[GGA-PBEsol] orthorhombic Cd1 Co1 O2 in Pmc21, no. 26, spins alternating (001) planes: average volume per atom = 13.5 Å^3/atom
[LDA] NbW3Se8 in P-6m2: average volume per atom = 19.8 Å^3/atom
[GGA-PBEsol] monoclinic Ge2 S1 Sb2 Se1 Te3 in Cm, no. 8, at 4 GPa: average volume per atom = 25.5 Å^3/atom
[GGA-PBEsol] tetragonal Cd3 S1 Se2 in I-4m2, no. 119: average volume per atom = 27.0 Å^3/atom
[r²SCAN] trigonal Al1 C1 Mo1 Ti1 in P-3m1, no. 164, at 2 GPa: average volume per atom = 13.3 Å^3/atom
[rev-vdW-DF2] trigonal Hf2 S2 Se1 Te1 in P3m1, no. 156: average volume per atom = 24.7 Å^3/atom
[rev-vdW-DF2] tetragonal Li1 Sb1 Zn1 in P4/nmm, no. 129: average volume per atom = 21.3 Å^3/atom
[MACE-MPA-0 (machine-learned potential)] HgBiO2 in P63/mmc, at 1.5 GPa: average volume per atom = 19.5 Å^3/atom
[r²SCAN] Mg3CdZn2Se6 in P3m1: average volume per atom = 25.4 Å^3/atom
[LDA] ScY2AlO6 in R3: average volume per atom = 11.7 Å^3/atom
[PET-MAD-S 1.6 (machine-learned potential)] orthorhombic Hf1 Si2 in Fddd, no. 70: average volume per atom = 16.0 Å^3/atom [measured: Hf1 Si2 (Cmcm): volume 16.23 Å³/atom (diffraction)]
[r²SCAN] HfZr in P-6m2, +3% biaxial strain in the (0001) plane: average volume per atom = 23.8 Å^3/atom
[MACE-MPA-0+D3(BJ) (machine-learned potential)] tetragonal Al1 Ga4 N5 in I-4m2, no. 119: average volume per atom = 11.2 Å^3/atom
[PBE+D3(BJ)] trigonal Hf1 S1 Se3 V1 in P3m1, no. 156, -2% uniaxial strain along [11-20]: average volume per atom = 20.7 Å^3/atom
[PET-OMat-S (machine-learned potential)] CoCu in P3m1: average volume per atom = 11.3 Å^3/atom
[CHGNet 0.3.0 (machine-learned potential)] monoclinic Mg1 O4 Si1 Zn1 in C2/m, no. 12, -3% uniaxial strain along [010]: average volume per atom = 10.9 Å^3/atom
[SevenNet-0 (machine-learned potential)] trigonal Al1 N3 Sc2 in P-3m1, no. 164: average volume per atom = 10.5 Å^3/atom
[PET-OMat-S (machine-learned potential)] tetragonal Ag1 O1 Rb1 in I4/mmm, no. 139, -1% biaxial strain in the (100) plane: average volume per atom = 25.2 Å^3/atom [measured: unstrained Ag1 O1 Rb1 (I4/mmm): volume 23.74 Å³/atom (diffraction)]
[GGA-PBEsol] willemite-II Si3N4 in I-43d, -1% biaxial strain in the (001) plane: average volume per atom = 9.5 Å^3/atom [measured: unstrained Si3N4 (P63/m): volume 10.39 Å³/atom (150 K, diffraction)]
[PET-OMAD-S (machine-learned potential)] monoclinic Li1 Nb1 O3 in P21/c, no. 14: average volume per atom = 12.0 Å^3/atom [measured: Li1 Nb1 O3 (R3c): volume 10.63 Å³/atom (293 K, diffraction)]
[GGA-PBEsol] cubic As2 Zn3 in Pn-3m, no. 224: average volume per atom = 19.9 Å^3/atom [measured: volume 19.61 Å³/atom (diffraction)]
[GGA-PBEsol] trigonal C6 Ge1 Si5 in P3m1, no. 156: average volume per atom = 10.6 Å^3/atom
[r²SCAN] orthorhombic F1 Fe1 O1 in Pmn21, no. 31: average volume per atom = 10.9 Å^3/atom
[CHGNet 0.3.0+D3(BJ) (machine-learned potential)] 4H-GaSe, -2.4% biaxial strain in the (0001) plane: average volume per atom = 23.2 Å^3/atom [measured: unstrained GaSe (P63mc): volume 24.41 Å³/atom (diffraction)]